First-principles data

Calculations on substitutional chlorine on the sulfur site (Cl_S) (site 3 of 3) in ZrSn2S3Se3 (No. 156) (1-in-12 replacement) with r2SCAN yield a calculated gap between filled and empty levels of 0.000 eV.

Calculations on the neutral molybdenum vacancy (V_Mo) in titanium tungsten molybdenum boride (Ti3WMo2B4) (No. 38) (30-atom simulation cell) with r2SCAN+SOC yield a density of states within about 0.4 eV of the Fermi level of 0.435 states/eV per atom.

With HSEsol+SOC, we obtain for a (1 1 0) slab of ordered GeS0.5Te0.5 (No. 11) (16.4 Å slab) a calculated band gap of 0.9 eV.

Calculations on the Sr-Ga-Al compound Sr2Ga2Al (No. 12) with r2SCAN yield a density of states within about 0.2 eV of the Fermi level of 0.497 states/eV per atom.

Calculations on a neutral native selenium interstitial (Se_i) in Cd5HgS4Se2 (No. 156) (36-atom supercell, elemental reference states) with PBEsol yield a formation energy of 1.4 eV.

With PBEsol, we obtain for substitutional zinc on the scandium site (Zn_Sc) in B1 ScSe (1-in-16 replacement) a substitution energy of 2.3 eV.

With LDA, we obtain for scandium bismuth oxide (Sc2BiO2) (No. 139) a density of states within about 0.2 eV of the Fermi level of 0.119 states/eV per atom.

With N12, we obtain for a (11-20) slab of Ti-Ru-Zn compound Ti3Ru4Zn (No. 166) (10.7 Å slab) a work function of 4.2 eV.

Calculations on a (1 1 0) slab of CaCl2-type PtO2 (12.7 Å slab) with PBEsol yield a surface energy of 1.3 J/m².

With vdW-DF3-opt2, we obtain for the Ba-Pd-Ag-Ga compound BaPdAg2Ga4 (No. 166) a density of states within about 0.2 eV of the Fermi level of 0.437 states/eV per atom.

Calculations on a (1 1 0) slab of Sc-Co-In compound Sc3CoIn2 (No. 123) (9.0 Å slab) with r2SCAN+rVV10 yield a surface energy of 1.5 J/m².

With HSEsol, we obtain for In substituting for Pd in L12 PdCu3 (Pm-3m) (1 in 8) (remark: doubtful) a density of states within about 0.4 eV of the Fermi level of 0.185 states/eV per atom.

Calculations on hafnium tungsten titanium telluride (Hf2WTiTe8) (No. 12) with HSE06 yield a density of states within about 0.4 eV of the Fermi level of 0.387 states/eV per atom.

With LMBJ, we obtain for the neutral thallium vacancy (V_Tl) (site 2 of 2) in cesium rubidium thallium iodide (CsRbTl2I4) (No. 10) (32-atom simulation cell) a net spin moment of the cell of 1 μB and a largest spin moment on one atom of 0.105 μB.

Experiment gives LaVO4 (P21/c) an optical gap of 3.4 eV (roughly, from a Tauc plot that assumes an indirect gap, at room temperature, by diffuse reflectance, on a polycrystal). With B3PW91, we obtain for lanthanum vanadium oxide (LaVO4) (No. 14) a calculated widest gap near the Fermi level of 5.418 eV and a calculated gap between filled and empty levels of 5.418 eV.

With PET-OMat-S+D3(BJ) (machine-learned potential), we obtain for a neutral As vacancy (site 4 of 4) in RbCdGeAs2 (P-1) (40-atom cell, from the pure elements) a formation energy of 1.2 eV.

With r2SCAN, we obtain for substitutional iodine on the chlorine site (I_Cl) in Ba2AuO2Cl (No. 166) (1-in-7 replacement) a substitution energy of 1.2 eV.

With rev-vdW-DF2, we obtain for a (100)-oriented film of Mg-Hf-Ni compound MgHf2Ni2 (thickness ≈ 7 Å, indices referred to the ordered cell, Zr substituted for the outermost Hf) a calculated band gap of 0.0 eV.

With HISS, we obtain for Hg7STe6 (No. 119) a calculated widest gap near the Fermi level of 0.231 eV and a calculated gap between filled and empty levels of 0.231 eV.

Calculations on a (1 1 1) slab of potassium vanadium bromide (K2VBr6) (No. 225) (17.6 Å slab) with HISS yield a largest spin moment on one atom of 1.105 μB.

Calculations on Mo substituting for Au in Nb3Au2 (I4/mmm) (1 in 10) with HSE06 yield a density of states within about 0.4 eV of the Fermi level of 0.527 states/eV per atom.

Calculations on Pb substituting for Sb in SbAsTe3 (C2/m) (1 in 6) with HLE16 yield a calculated widest gap near the Fermi level of 0.544 eV and a calculated gap between filled and empty levels of 0.000 eV.

Calculations on a (11-20) slab of Hf4C2AsTe (No. 187) (5.1 Å slab) with rev-vdW-DF2 yield a work function of 4.1 eV.

Calculations on the Pt-Ag-Cu compound PtAgCu6 (No. 123) with r2SCAN+SOC yield a density of states within about 0.4 eV of the Fermi level of 0.277 states/eV per atom.

With r2SCAN+D4, we obtain for K substituting for Sr in brownmillerite Sr2In2O5 (Ima2) (25% K) a net spin moment of the cell of 1 μB and a largest spin moment on one atom of 0.272 μB.

Calculations on a (1 1 0) slab of Ti2NbCN2 (No. 139) (8.6 Å slab) with HSE12 yield a calculated band gap of 0.0 eV.

With LDA, we obtain for a (10-11) slab of vanadium sulfide (V2S3) (No. 167) (9.3 Å slab) a density of states within about 0.2 eV of the Fermi level of 0.807 states/eV per atom.

With r2SCAN, we obtain for a neutral Ba vacancy in BaInO3 (Pm-3m) (35-atom cell, from the pure elements) a formation energy of 10.4 eV.

Calculations on a neutral tin antisite on the lead site (Sn_Pb) (site 1 of 2) in lead tin sulfide (Pb4SnS5) (No. 12) (30-atom supercell, elemental reference states) with SevenNet-0 (machine-learned potential) (remark: doubtful: it includes the strain energy of another functional's geometry) yield a formation energy of 0.3 eV.

Calculations on lithium lead manganese chloride (Li2PbMnCl6) (No. 148) with HISS yield a bulk modulus of 30 GPa.

Calculations on a (1 0 0) slab of Ag2SnSTe2 (No. 36) (6.6 Å slab) with HSE06 yield a mean distance to the nearest neighbour of 2.605 Å, a distance between the film's outermost nuclei of 4.701 Å and a shortest distance between two atoms of 2.513 Å.

Calculations on potassium lithium copper chloride (KLiCu2Cl4) (No. 23) with SevenNet-l3i5+D3(BJ) (machine-learned potential) yield a volume of 22 Å³ per atom.